Calculated properties

| Formula | Symmetry | System | Functional | Remark | Atomic volume [Å³/atom] | expt. |
|---|---|---|---|---|---|---|
| SrAsPN4 | Cc, monoclinic | - | r2SCAN meta-GGA | - | 13.3 | - |
| YVS4 (yttrium vanadium sulfide) | P-1, triclinic | at 3 GPa | BEEF-vdW | - | 23.0 | - |
| CsCl-type GaCo | - | (111) biaxial strain, ε = +3% | r2SCAN-L | - | 12.1 | unstrained GaCo (Pm-3m): volume 11.92 Å³/atom (diffraction) |
| Ba-Mg-La compound BaMg3La2 | P4/mmm, tetragonal | -4.5% [110] uniaxial strain | PET-OMAD-S (machine-learned potential) | - | 32.3 | - |
| Mg2B2C | C2/m | - | HSE06 hybrid DFT | doubtful | 13.2 | - |
| scheelite-type VLuO4 | - | at 5 GPa | rev-vdW-DF2 | - | 11.1 | VLuO4 (I41/amd) at ambient pressure: volume 12.80 Å³/atom (298 K, diffraction) |
| MgAg2SnSe4 (magnesium silver tin selenide) | I-42m, tetragonal | (100) biaxial strain, ε = -0.5% | r2SCAN meta-GGA | - | 27.4 | - |
| ordered Sc0.5Al0.5N | P4/mmm, tetragonal | (001) biaxial strain, ε = +2.4% | DFT (PBEsol) | - | 10.3 | - |
| HfZrO4 | I-4m2 | at 2.5 GPa | r2SCAN meta-GGA | - | 13.9 | - |
| Na2CaHfTe4 (sodium calcium hafnium telluride) | P2/m, monoclinic | at 4 GPa | HSE06 hybrid DFT | - | 27.6 | - |
| Mo2N (molybdenum nitride) | P63/mmc, hexagonal | - | HSE06 hybrid DFT | - | 11.8 | Mo2N (I41/amd): volume 11.76 Å³/atom (diffraction) |
| Rh-Ga-Al compound Rh3Ga2Al | P4/mmm, tetragonal | - | DFT (PBEsol) | - | 13.3 | - |
| Cu2PSe4 | I-42m, tetragonal | - | DFT (PBEsol) | - | 21.6 | - |
| ScLuTe2BrCl | Pmm2, orthorhombic | (001) biaxial strain, ε = -3% | r2SCAN+rVV10 | - | 29.7 | - |
| pyrochlore Hf2Lu2O7 | Fd-3m, cubic | - | MACE-MPA-0 (machine-learned potential) | - | 12.7 | - |
| Bi2STeCl2 | P3m1 | - | r2SCAN+D3(BJ) | - | 30.6 | - |
| SmAs2O4Br | P4/mmm, tetragonal | - | MACE-MPA-0 (machine-learned potential) | - | 15.3 | - |
| Ir-Rh-Zn-Ga compound IrRhZnGa | F-43m, cubic | - | r2SCAN meta-GGA | - | 13.5 | - |
| Ta2NbC2 (tantalum niobium carbide) | C2/c, monoclinic | - | DFT (PBEsol) | - | 12.7 | - |
| Nb7V | I4/mmm | - | DFT (PBEsol) | - | 17.0 | - |
| Ta-Au compound TaAu5 | C2/m, monoclinic | (001) biaxial strain, ε = +3% | r2SCAN-L | - | 18.4 | - |
| Al5N2P2As | Imm2, orthorhombic | - | DFT-LDA | - | 15.6 | - |
| FrTl2NbSe2S2 | Fmm2 | - | DFT (PBEsol) | - | 31.6 | - |
| Cd6Se5Te | P3m1, trigonal | - | DFT (PBEsol) | - | 29.1 | - |